First-principles data

monoclinic SnIn2Se4 (space group C2/m) by r²SCAN+rVV10 → B_0 47 GPa
tetragonal AlCu3La2Ge4 (space group P-4m2) by r2SCAN → B_0 96 GPa
tetragonal Zn2Au2Ba (space group I4/mmm) by r2SCAN → B_0 63 GPa
tetragonal RuLaGe (space group P4/nmm) by r2SCAN → B_0 74 GPa
SrCa3Ni (space group P-1) by r²SCAN+rVV10 → B_0 20 GPa
monoclinic InK2Rb3Br6 (space group C2/m) by r²SCAN+rVV10 → B_0 17 GPa
tetragonal Cu3Sc2Y (space group P4/mmm) by r2SCAN → B_0 88 GPa
MgCu5 (space group P-62m) by r2SCAN → B_0 115 GPa
anyuiite (Pb2Au) by r2SCAN → B_0 63 GPa
Ca2P2Se6 (space group P21/c) by r2SCAN → B_0 34 GPa
AuBe5-type Cu5Lu by r2SCAN → B_0 129 GPa
NbFeRhIr (space group I-4m2) by r2SCAN → B_0 244 GPa
PrPt (space group Pnma) by r2SCAN → B_0 98 GPa
tetragonal Rh2YbSi2 (space group I4/mmm) by r2SCAN → B_0 147 GPa; vs experimental value: bulk modulus 189 GPa (300 K)
monoclinic V2Te9 (space group C2/c) by r²SCAN+rVV10 → B_0 18 GPa
tetragonal RhNbBaAs2 (space group I-4m2) by r2SCAN → B_0 76 GPa